- orthorhombic ZnGeN2 (space group Pna21), +2.4% biaxial strain in the (001) plane: DFT (PBE) unit-cell edge length a 5.643 angstrom, b-axis length 6.651 angstrom, length of lattice vector c 5.192 angstrom, ρ_calc 5.659 g/cm³, average distance from each atom to its closest neighbor 1.941 angstrom, shortest Zn nearest-neighbour distance 2.073 angstrom; vs experimental value: ZnGeN2 (ordered orthorhombic, wurtzite-derived, Pna21): a = 6.44, b = 5.467, c = 5.191 Å (Pna21 setting, x-ray diffraction, on the paper's own axes)
- MgZn2O3 (space group P6_3mc), at 3 GPa: DFT (r2SCAN) unit-cell edge length a 3.236 angstrom, length of lattice vector c 15.37 angstrom, ρ_calc 4.840 g/cm³, average distance from each atom to its closest neighbor 1.959 angstrom, shortest Zn nearest-neighbour distance 1.962 angstrom, longest center-to-vertex distance in the Zn coordination polyhedron 1.976 angstrom
- Fe3Co2Ni7 (space group Amm2), -1% uniaxial strain along [001]: DFT (PBEsol) unit-cell edge length a 3.485 angstrom, b-axis length 14.80 angstrom, length of lattice vector c 4.898 angstrom, ρ_calc 9.151 g/cm³, average distance from each atom to its closest neighbor 2.443 angstrom, shortest Fe nearest-neighbour distance 2.440 angstrom
- HfZrTi2O8 (space group C222): DFT (PBE) unit-cell edge length a 5.537 angstrom, b-axis length 10.20 angstrom, length of lattice vector c 5.537 angstrom, ρ_calc 5.238 g/cm³, average distance from each atom to its closest neighbor 1.998 angstrom
- FeB-type TiSi (space group Pnma): DFT-LDA unit-cell edge length a 6.410 angstrom, b-axis length 3.596 angstrom, length of lattice vector c 4.932 angstrom, ρ_calc 4.438 g/cm³, average distance from each atom to its closest neighbor 2.452 angstrom, minimum distance from Ti to any other atom 2.525 angstrom; vs experimental value: a = 6.55, b = 3.64, c = 4.99 Å (published cell of synthetic TiSi, on the paper's own axes), density = 4.21 g/cm³ (X-ray)
- AuGaSe2 (space group P3m1): DFT (PBE) unit-cell edge length a 4.263 angstrom, length of lattice vector c 6.818 angstrom, ρ_calc 6.572 g/cm³, average distance from each atom to its closest neighbor 2.515 angstrom, shortest Au nearest-neighbour distance 2.507 angstrom, longest center-to-vertex distance in the Au coordination polyhedron 2.507 angstrom
- PSe (space group P-3m1): PBE+D3(BJ) unit-cell edge length a 3.586 angstrom, length of lattice vector c 20.77 angstrom, ρ_calc 4.734 g/cm³, average distance from each atom to its closest neighbor 2.509 angstrom, shortest P nearest-neighbour distance 2.357 angstrom, longest center-to-vertex distance in the P coordination polyhedron 2.650 angstrom
- CoNi3GeSi3 (space group Pm), -1% biaxial strain in the (001) plane: DFT (PBEsol) unit-cell edge length a 5.145 angstrom, b-axis length 3.226 angstrom, length of lattice vector c 5.745 angstrom, ρ_calc 6.825 g/cm³, average distance from each atom to its closest neighbor 2.267 angstrom, shortest Ge nearest-neighbour distance 2.303 angstrom
- InGaO3 (space group R-3), +2.4% biaxial strain in the (0001) plane: DFT (PBE) unit-cell edge length a 5.432 angstrom, length of lattice vector c 14.04 angstrom, ρ_calc 6.456 g/cm³, average distance from each atom to its closest neighbor 2.039 angstrom, shortest In nearest-neighbour distance 2.158 angstrom, longest center-to-vertex distance in the In coordination polyhedron 2.319 angstrom
- MgZnO2 (space group R3m), +0.8% biaxial strain in the (0001) plane: DFT (PBE) unit-cell edge length a 3.297 angstrom, length of lattice vector c 15.82 angstrom, ρ_calc 4.071 g/cm³, average distance from each atom to its closest neighbor 1.997 angstrom, shortest O nearest-neighbour distance 1.995 angstrom, longest center-to-vertex distance in the O coordination polyhedron 2.020 angstrom
- GeSi5N8 (space group R-3m), at 12 GPa: DFT (PBEsol) unit-cell edge length a 5.473 angstrom, length of lattice vector c 13.47 angstrom, ρ_calc 4.634 g/cm³, average distance from each atom to its closest neighbor 1.798 angstrom, shortest Ge nearest-neighbour distance 1.935 angstrom, longest center-to-vertex distance in the Ge coordination polyhedron 1.935 angstrom
- TaPt2Te6 (space group C2/m), at 4.5 GPa: r2SCAN+D3(BJ) unit-cell edge length a 20.30 angstrom, b-axis length 3.894 angstrom, length of lattice vector c 5.579 angstrom, ρ_calc 10.06 g/cm³, average distance from each atom to its closest neighbor 2.692 angstrom, shortest Ta nearest-neighbour distance 2.740 angstrom